Computed values

GGA-PBEsol gives K2CdZnBi2 [P-6m2] a mean atomic volume of 34.7 Å³ per atom.

GW (G0W0@LDA) predicts that CdI2-type MgI2 (strained +2.25% in shear between [1-100] and [11-20]) has a calculated energy gap of 5.01 eV.

optB86b-vdW predicts that YMn3Nb3Ge6 [P6mm] ((0001)-plane biaxial strain: +1.6%, cell clamped out of plane) has a density of states N(E) averaged over approximately E_F ± 0.4 eV of 0.524 states/eV per atom, a near-E_F spin polarization of 7.51 % and a largest local magnetic moment (spin contribution) of 2.108 Bohr magnetons.

AM05 gives SiO2 [C2/c] (ε_biax = -0.8% in the (010) plane) (remark: doubtful) a directionally averaged hole effective mass (harmonic mean) of 2.232 m_e.

r2SCAN+rVV10 predicts that Ga2SeS [P3m1] (-4.5% biaxial strain in the (0001) plane, other dimensions held) has an electron band mass of 0.44 m_e.

GGA-PBE predicts that PbGe3 [C2/m] has a θ_D^el of 215.7 K.

PBE+D3(BJ) predicts that GaAlAs2 [P3m1] (at 1 GPa) has a mean atomic volume of 22.7 Å³ per atom.

GGA-PBE predicts that Co2Ir [I4/mmm] (remark: not the ground state; doubtful) has a density of states N(E) averaged over approximately E_F ± 0.2 eV of 1.449 states/eV per atom.

PBEsol+SOC predicts that rock-salt VN has a density of states N(E) averaged over approximately E_F ± 0.2 eV of 0.864 states/eV per atom.

GGA-PBE gives a two-dimensional crystal of Sb2Te3 (in-plane uniaxial ε = +4%, ⊥ shortest lattice translation, other dimensions kept constant) an EA of 3.98 eV.

GGA-PBEsol gives TiHf2NbO8 [Cmmm] (ε_biax = +0.8% in the (001) plane) a longest Hf–neighbour distance in the first coordination sphere of 2.096 Å and an ε_⊥ (normal to the (001) plane) of -0.566 %.

MACE-MPA-0 (machine-learned potential) predicts that Lu3GaN4 [Pm-3m] (remark: without LO-TO splitting) has a maximum zone-center phonon frequency (no LO-TO splitting) of 489 cm⁻¹.

r²SCAN predicts that ordered Sn0.25Si0.75 [R-3m] (in the GeSi3 lattice) has an average nearest-neighbor distance ⟨d_NN⟩ of 2.474 Å and a mean bond length between the Sn site and its 6 nearest neighbours of 2.555 Å.

GGA-PBEsol gives RhCo3 [P-6m2] (at a pressure of 10 GPa) an a-axis length of 2.519 Å, a unit-cell parameter c of 7.926 Å, a density ρ of 10.66 g/cc, an average nearest-neighbor distance ⟨d_NN⟩ of 2.422 Å, a minimum first-shell coordination distance d_min of Rh of 2.519 Å and a longest Rh–neighbour distance in the first coordination sphere of 2.527 Å.

GGA-PBEsol predicts that Ga2PN [P-4m2] (at a pressure of 2 GPa) has a frequency of the lowest Γ-point optical mode (negative values denote imaginary frequencies) of 126.9 cm⁻¹.

HSE06@PBE gives Cs2Pt3S2Se2 [Fmm2] a calculated energy gap of 2.41 eV.

MACE-MPA-0 (machine-learned potential) gives Ga3P2As [C222] a ΔH_f of -0.40 eV atom⁻¹.

GGA-PBEsol gives GaAlO3 [R-3c] a directionally averaged hole effective mass (harmonic mean) of 0.774 m_e.

GGA-PBE gives BaSrCoNiO5 [Pmmm] (ε_biax = -4.5% in the (100) plane) a magnetic moment per atom of 0.41 μB per atom.

PET-OMat-S (machine-learned potential) gives Ti3W2VN6 [Amm2] (at 6 GPa) a mean atomic volume of 9.5 Å³ per atom.

GGA-PBE gives In5NAs4 [Cm] a density ρ of 5.605 g/cc, an average nearest-neighbor distance ⟨d_NN⟩ of 2.487 Å, an a-axis length of 13.97 Å, a unit-cell parameter b of 4.219 Å, a unit-cell parameter c of 10.33 Å and a ∠(a, c) of the conventional cell of 120.2 deg.

GGA-PBEsol gives SbGaNAs [R3m] a mean atomic volume of 19.6 Å³ per atom.

r²SCAN predicts that ordered GaP0.75As0.25 [Amm2] (at a pressure of 6 GPa) has a mean atomic volume of 19.6 Å³ per atom.

GFN1-xTB (tight binding) predicts that ordered Zr0.25Ti0.75O2 [P-4m2] (uniaxial strain ε = +3% along [001]) has a mean atomic volume of 11.1 Å³ per atom.

SevenNet-l3i5 (machine-learned potential) predicts that ThFeSe3 [Cmcm] has a mean atomic volume of 20.5 Å³ per atom.

GGA-PBEsol predicts that Pb6SSe3Te2 [Pm] (uniaxial strain ε = +1.5% along [001]) has a mean atomic volume of 29.7 Å³ per atom.

MACE-MPA-0 (machine-learned potential) predicts that Ta2HfSi6 [C222] has a G_H of 131.2 GPa and a Young's modulus E in the Hill approximation of 327.3 GPa.

GGA-PBE predicts that WMo2Si6 [C222] (ε_biax = +0.75% in the (010) plane) has a total energy per atom referenced to zero strain of 2.272 meV atom⁻¹ and an average of the two in-plane principal stresses (tension taken as positive) of 3.577 GPa.

vdW-DF-C09 gives AlB7N8 [Cm] (at a pressure of 4 GPa) (remark: doubtful) a directionally averaged hole effective mass (harmonic mean) of 1.086 m_e.

r²SCAN gives ordered Cd0.75Hg0.25O [Pm-3m] (remark: doubtful: it includes the strain energy of another functional's geometry) a ΔH_f of -0.99 eV atom⁻¹.

r²SCAN gives face-centered cubic Tc a mean atomic volume of 14.2 Å³ per atom. As measured, Tc (P63/mmc) has a volume of 14.30 Å³/atom (diffraction).

PET-OMat-S (machine-learned potential) predicts that CoCuAl5 [Cm] (ε_biax = +1% in the (010) plane) has a mean atomic volume of 14.5 Å³ per atom.